orthorhombic CsPbBr₃ in #62, -1.6% uniaxial strain along [010] | r²SCAN | energy relative to the unstrained structure 0.594 meV/atom | uniaxial stress σ (positive in tension) -0.307 GPa
NbB₄ in #71, on the lattice of CrB4 | r²SCAN (remark: without LO-TO splitting) | highest optical phonon frequency at Γ 1124 cm^-1
Li₄CaP₂ in #166 | DFT-LDA | calculated direct band gap 1.994 eV
fluorite CaF₂, +1.12% shear strain between [110] and [001] | HSE | softest optical mode frequency at q = 0 (negative if unstable) 244.5 cm^-1
CoPt₃O₆ in #65, at 8 GPa | LDA+U (remark: not the ground state) | atomic volume 10.5 Å³/atom
B-V2O5 in C2/c | PET-MAD-S 1.6+D3(BJ) (machine-learned potential) | atomic volume 10.1 Å³/atom; vs experimental value: V2O5 (Pmmn): volume = 12.91 Å³/atom (diffraction)
WSn in #139 | SG4 | atomic volume 20.2 Å³/atom
Ca₂Au₂PBi in #156, at 4 GPa | GGA-PBEsol (remark: without LO-TO splitting) | highest optical phonon frequency at Γ 237 cm^-1
HfRuNiSi2 in I-4m2 | GGA-PBEsol | N(E) within ~0.2 eV of EF 0.454 states/eV per atom
GaSeS in #53 | r²SCAN | electron band mass 0.58 m_e
In₃AlAs₃Bi in #160 | r2SCAN+D4 | N(E) within ~0.2 eV of EF 0.059 states/eV per atom
Mg2CaI6 in C2/m | rVV10 | ΔEf -1.59 eV/atom
Mg₃Hg₂Te₅ in #160, at 2 GPa | HSE | calculated bandgap energy 1.33 eV
B19 MoRh in #51, +4.5% shear strain between [100] and [001] | HSE (remark: without LO-TO splitting) | highest optical phonon frequency at Γ 249 cm^-1
La₂SbTe in #123 | DFT-LDA | N(E) within ~0.2 eV of EF 0.380 states/eV per atom | Fermi-surface average of vF 7.214 10⁵ m/s
B₃AlP₃As in #38, at 4.5 GPa | MACE-MPA-0 (machine-learned potential) (remark: without LO-TO splitting) | highest optical phonon frequency at Γ 566 cm^-1
diamond-cubic Ge in Fd-3m | r²SCAN (remark: without LO-TO splitting) | highest optical phonon frequency at Γ 296 cm^-1; vs experimental value: highest zone-centre phonon = 301 cm⁻¹ (Raman spectroscopy)
SnGe6Si in P3m1 | r²SCAN | atomic volume 23.9 Å³/atom
Hf₄ZnSnN₂ in #187 | SevenNet-l3i5 (machine-learned potential) (remark: without LO-TO splitting) | highest optical phonon frequency at Γ 461 cm^-1
CuAg2SbTe4 in Cmmm | HSE | calculated bandgap energy 0.00 eV
PdPt5Ag2 in Immm | GGA-PBEsol | bulk elastic modulus 231 GPa
ZrGeO₄ in #65 | HSE | calculated direct band gap 3.071 eV
Ba₂SrRuO₆ in #148 | r²SCAN (remark: not the ground state) | N(E) within ~0.2 eV of EF 0.540 states/eV per atom | DOS spin polarization near EF 100 % | C11 116.8 GPa | C12 133.3 GPa | C13 87.14 GPa | C33 152.6 GPa
Lu2PbI2 in R-3m, -0.75% biaxial strain in the (0001) plane | r2SCAN+D3(BJ) | perpendicular strain ε⊥ along the (0001) normal 0.518 %